Calculated properties

Calculations on NaCl-type SrTe with PBE yield a calculated smallest direct gap of 2.522 eV. Experimentally, SrTe (Fm-3m) has a smallest direct gap of 3.6 eV (optical spectroscopy).
With PBEsol, we obtain for BaS [Fm-3m] (on the lattice of PbS) a calculated smallest direct gap of 1.397 eV. In the lab, unstrained BaS (phase not stated) shows a smallest direct gap of 3.94 eV (2 K, at X).
Calculations on wurtzite ZnS with PBEsol yield a calculated smallest direct gap of 2.163 eV. In the lab, it shows a band gap of 3.91 eV (2H, 2 K, gap at Gamma).
Calculations on SrAs2O6 [P-31m] (on the lattice of SrSb2O6) with PBE0@PBE yield a calculated smallest direct gap of 3.990 eV.
With HSE06@PBE, we obtain for CdZnS2 [P-4m2] (-1.2% biaxial strain in the (001) plane) a calculated smallest direct gap of 2.520 eV.
With rSCAN, we obtain for Ag3VSe4 [I-43m] a calculated smallest direct gap of 0.166 eV.
Calculations on spinel CdAl2O4 with GLLB-SC yield a calculated smallest direct gap of 5.056 eV.
Calculations on ZnGeN2 [R-3m] with PBE+U yield a calculated smallest direct gap of 1.088 eV. When ZnGeN2 (Pna21) is measured, the band gap is 3.2 eV (powder, diffuse reflectance at room temperature).
Calculations on zinc-blende ZnSe [F-43m] (-2.4% uniaxial strain along [001], other dimensions held) with PBE yield a calculated smallest direct gap of 1.270 eV. As measured, unstrained ZnSe (F-43m) has a band gap of 2.69 eV.
With PBEsol, we obtain for Li2ZrN2 [P-3m1] a calculated smallest direct gap of 2.363 eV.
With HSE06@PBE, we obtain for BaF2 [Fm-3m] (on the lattice of PbF2) a calculated smallest direct gap of 9.639 eV. Experimentally, unstrained BaF2 (Fm-3m) has a smallest direct gap of 11.0 eV (far-UV reflectance).
Calculations on hexagonal Li3P [P6_3/mmc] (+1% biaxial strain in the (11-20) plane) with WC yield a calculated smallest direct gap of 2.047 eV.
With GW (G₀W₀@PBE), we obtain for BeZnSeTe [P3m1] (-1.5% biaxial strain in the (0001) plane) a calculated smallest direct gap of 2.524 eV.
Calculations on zinc-blende BP [F-43m] (+1.12% shear strain between [110] and [001]) with HSEsol yield a calculated smallest direct gap of 4.188 eV. As measured, BP (F-43m) has a smallest direct gap of 4.25 eV (film, photo- and electroreflectance).
Calculations on half-Heusler ScNiSb (-2.4% uniaxial strain along [001]) with mBJ yield a calculated smallest direct gap of 1.192 eV.
Calculations on Al2PAs [P-4m2] (+2% biaxial strain in the (001) plane) with PBEsol yield a calculated smallest direct gap of 1.155 eV.
Calculations on GaAlN2 [P3m1] (+2.4% biaxial strain in the (0001) plane) with optB88-vdW yield a calculated smallest direct gap of 2.404 eV.
Calculations on CuAu-ordered GaAlAs2 [P-4m2] with HSE06 yield a calculated smallest direct gap of 1.902 eV.
With HSE06@PBE, we obtain for fluorite-type SrCl2 (-1.5% uniaxial strain along [111]) a calculated smallest direct gap of 6.841 eV. Measurements on unstrained SrCl2 (Fm-3m) find a band gap of 7.5 eV (Cl K and L2).
With HSEsol, we obtain for cubic CdSe [F-43m] (+0.5% biaxial strain in the (001) plane) a calculated smallest direct gap of 1.409 eV. As measured, unstrained CdSe (zincblende, F-43m) has a band gap of 1.7 eV (300 K).
Calculations on ScInN2 [P-4m2] (-1.2% uniaxial strain along [001]) with r2SCANh yield a calculated smallest direct gap of 3.035 eV.
Calculations on ZnTe [F-43m] (+1% biaxial strain in the (111) plane) with GW (G₀W₀@PBEsol) yield a calculated smallest direct gap of 2.080 eV. In experiments on unstrained ZnTe (zinc blende, F-43m), the band gap is 2.25 eV.
With rSCAN, we obtain for SiGe [P-3m1] (+2.4% uniaxial strain along [0001]) a calculated smallest direct gap of 0.424 eV.
Calculations on AgRhO2 [R-3m] with mBJ yield a calculated smallest direct gap of 1.127 eV.